DFT results

* AlB2-type VB2 in P6/mmm: AM05 c33 521 GPa, c44 252 GPa, c66 297 GPa
* Ni2SiO4 in Fd-3m: B3LYP c33 344 GPa, c44 108 GPa, c66 108 GPa; vs measured: C44 106 GPa (single crystal, 293 K, Brillouin spectroscopy)
* MgBaF4 in Cmc21: BLYP c33 90.5 GPa, c44 18.2 GPa, c66 27.3 GPa
* neighborite (MgNaF3): HSE06+D3 c33 131 GPa, c44 42.7 GPa, c66 49.1 GPa
* spinel Cr2CdSe4: HSE06+D3 (remark: D3 may have made this false) c33 106 GPa, c44 39.6 GPa, c66 39.6 GPa
* layered perovskite RuSr2O4: RPBE c33 193 GPa, c44 58.6 GPa, c66 51.2 GPa; vs measured: C33 257.2 GPa (tetragonal layered perovskite, single crystal, 4 K, resonant ultrasound spectroscopy), C44 69.5 GPa (tetragonal layered perovskite, single crystal, 4 K, resonant ultrasound spectroscopy), C66 61.2 GPa (300 K, resonant ultrasound spectroscopy)
* pyrochlore Ti2Yb2O7: r2SCANh c33 386 GPa, c44 108 GPa, c66 108 GPa
* NaCl: rVV10 c33 62.1 GPa, c44 12.6 GPa, c66 12.6 GPa; vs measured: C44 13.3 GPa (single crystal, 295 K), C66 12.8 GPa (single crystal)
* rock-salt AgBr in Fm-3m: r2SCAN+D4 c33 72.4 GPa, c44 7.2 GPa, c66 7.2 GPa; vs measured: C44 7.2 GPa (single crystal, 293 K, ultrasonic)
* antifluorite Mg2Ge in Fm-3m: vdW-DF2 c33 97.2 GPa, c44 37.5 GPa, c66 37.5 GPa; vs measured: C44 46.5 GPa (sound velocities)
* orthorhombic Cr3C2: r2SCAN+D4 c33 425 GPa, c44 212 GPa, c66 226 GPa
* Al11NaO17 in P63/mmc: optB86b-vdW c33 257 GPa, c44 37.5 GPa, c66 99.1 GPa; vs measured: C33 230 GPa (beta alumina, single crystal, optical interferometry), C44 45 GPa (beta alumina, single crystal, optical interferometry), C66 108 GPa (beta alumina, single crystal, optical interferometry)
* skutterudite CoAs3 in Im-3: r2SCAN+D3 c33 282 GPa, c44 91.7 GPa, c66 91.7 GPa
* rutile-type CoF2: rev-vdW-DF2 c33 190 GPa, c44 33.2 GPa, c66 84.2 GPa
* rhombohedral FeBiO3 in R3c: PBE+U c33 134 GPa, c44 33.8 GPa, c66 48.0 GPa; vs measured: C44 40 GPa (by acoustic pump-probe spectroscopy, on a single crystal)
* MgAgAs-type PdErSb: BLYP c33 119 GPa, c44 41.7 GPa, c66 41.7 GPa